{"formula": "Rb2NiS2", "sg": "Immm", "xc": "r²SCAN+rVV10", "average volume per atom [Å^3/atom]": 24.3}
{"formula": "KCu2S2", "sg": "I4/mmm", "xc": "r²SCAN+rVV10, for its lowest face", "E_surf [J/m2]": 0.47, "electron work function [eV]": 4.54}
{"formula": "barium tantalum oxynitride", "sg": "Ima2", "xc": "at 0 K, r²SCAN", "max. clamped EO coefficient rij [pm/V]": 32.36, "largest n³r at constant strain [pm/V]": 551.1, "constant-strain n³r normalised by the permittivity along the field for the most favourable direction [pm/V]": 16.65}
{"formula": "lithium boron nitride", "sg": "C2/m", "xc": "r²SCAN+rVV10", "remark": "without LO-TO splitting", "highest phonon wavenumber at q = 0 (without LO–TO splitting) [1/cm]": 1727}
{"formula": "Al3B4N", "sg": "Cm", "xc": "r²SCAN, fully quasi-harmonic", "mean linear thermal expansion coefficient at 300 K within the full quasi-harmonic approximation (r2SCAN) [×10⁻⁶ K⁻¹]": 5.8}
{"formula": "sodium hexafluorophosphate", "sg": "Fm-3m", "xc": "r²SCAN+rVV10", "magnetic moment per atom [μB per atom]": 0.00}
{"formula": "GaAl", "sg": "C2/m", "xc": "DFT-r2SCAN", "density [g/cm3]": 4.09, "Fermi-level density of states [per eV per atom]": 0.141}
{"formula": "Tl2PdS2", "sg": "Pbam", "xc": "DFT-HSE06", "calculated VBM–CBM gap [eV]": 0.63}
{"formula": "Sr3ZnTa2O9", "sg": "P-3m1", "xc": "DFT-r2SCAN", "average volume per atom [Å^3/atom]": 12.9}
{"formula": "NbRu2Zn", "sg": "Fm-3m", "xc": "r²SCAN with the coupling to phonons", "linear specific heat coefficient at the r2SCAN level [mJ/(mol K²)]": 12.30}
{"formula": "InAlTe3", "sg": "P61", "xc": "DFT-r2SCAN", "density [g/cm3]": 5.02, "decomposition energy ΔEd (compound minus competing phases) [meV/atom]": 16, "cohesive energy of the solid [eV/atom]": 3.05}
{"formula": "vanadium oxyhydroxide", "sg": "Pmn21", "xc": "r²SCAN+D4", "magnetic moment per atom [μB per atom]": 0.50}
{"formula": "GaSb(PO4)2", "sg": "P1", "xc": "DFT-r2SCAN", "density [g/cm3]": 3.59, "decomposition energy ΔEd (compound minus competing phases) [meV/atom]": 27, "cohesive energy of the solid [eV/atom]": 5.05}
{"formula": "Rb2ZrBr6", "sg": "Fm-3m", "xc": "DFT-r2SCAN", "clamped-ion permittivity ε∞ computed with the r2SCAN functional": 3.41}
{"formula": "lithium disilicate", "sg": "Pbcn", "xc": "DFT-r2SCAN", "formation energy per atom [eV/atom]": -2.83, "experiment": "Li2Si2O5 (Ccc2): formation enthalpy = -2560 kJ/mol, or -2.948 eV/atom (powder, 298.15 K, hydrofluoric acid solution calorimetry)"}
{"formula": "wurtzite CdO", "sg": "P63mc", "xc": "DFT-HSE06", "calculated direct band gap [eV]": 1.10, "density [g/cm3]": 6.54, "decomposition energy ΔEd (compound minus competing phases) [meV/atom]": 15, "experiment": "CdO (Fm-3m): smallest direct gap = 2.2 eV, density = 8.15 g/cm³ (293 K, crystalline)"}
{"formula": "LuBi2ReO8", "sg": "C2", "xc": "DFT-r2SCAN", "calculated VBM–CBM gap [eV]": 2.53}
{"formula": "1T-titanium diselenide", "xc": "DFT-PBEsol", "formation energy per atom [eV/atom]": -1.14}
{"formula": "Sn(NH3)2Br2", "sg": "C2", "xc": "r²SCAN+rVV10", "average volume per atom [Å^3/atom]": 14.9}
{"formula": "zinc pyroarsenate", "sg": "C2/m", "xc": "a calculation of effective masses (r²SCAN on HSE06's structure, without spin-orbit coupling)", "mean hole effective mass mh* [m₀]": 1.61, "electron density-of-states effective mass [m₀]": 0.32, "m*e along the lightest axis [m₀]": 0.31, "largest principal value of the conduction-band effective mass tensor [m₀]": 0.33, "energy separation to the next conduction band at the CBM [eV]": 4.56, "hole density-of-states effective mass [m₀]": 2.24}
{"formula": "Ac2OsIrI", "sg": "P-6m2", "xc": "r²SCAN+rVV10", "density [g/cm3]": 10.35, "decomposition energy ΔEd (compound minus competing phases) [meV/atom]": 150, "cohesive energy of the solid [eV/atom]": 5.88, "Fermi-level density of states [per eV per atom]": 0.96}
{"formula": "Hf3TiO8", "sg": "I-42m", "xc": "DFT-r2SCAN", "total (electronic + ionic) dielectric constant": 42.9}
{"formula": "Ra3PbO", "sg": "Pm-3m", "xc": "r²SCAN with spin-orbit coupling", "signed inversion gap at the r2SCAN level (positive if normal, negative if inverted) [eV]": -0.74}
{"formula": "CaIn7Sn", "sg": "Fmm2", "case": "wavelength: 633, thickness: 10", "xc": "DFT-PBEsol", "average C_abs/V of a small sphere in water (λ = 700–1350 nm) [μm² per μm³]": 1.4, "imaginary part of the interband dielectric function averaged over 800–2500 nm": 86.1}
{"formula": "Ac2Th2O6Te", "sg": "I4/mmm", "xc": "DFT-r2SCAN", "remark": "or more", "largest principal effective mass of holes [m₀]": 50}
{"formula": "Tm2Cd4Zn3", "sg": "C2/m", "xc": "DFT-r2SCAN", "average volume per atom [Å^3/atom]": 19.7}
{"formula": "Mg2Pt4Si", "sg": "P4/mmm", "xc": "phonons alone in r²SCAN, at 300 K", "r2SCAN electron mean free path at 300 K [nm]": 23.2}
{"formula": "LiPtH", "sg": "R-3m", "xc": "DFT-r2SCAN", "average volume per atom [Å^3/atom]": 10.2}
{"formula": "Ba2CdSe3", "sg": "Pnma", "xc": "DD-RSH-CAM with spin-orbit coupling", "calculated DD-RSH-CAM minimum direct gap minus fundamental gap [eV]": 0.00}
{"formula": "Hf2N2Se", "sg": "Immm", "xc": "DFT-r2SCAN", "ε_inf": 7.49}
{"formula": "BaSrBe4N4", "sg": "P4/m", "xc": "DFT-r2SCAN", "formation energy per atom [eV/atom]": -1.16}
{"formula": "TaSeS", "sg": "P63mc", "xc": "DFT (LDA)", "average volume per atom [Å^3/atom]": 19.1}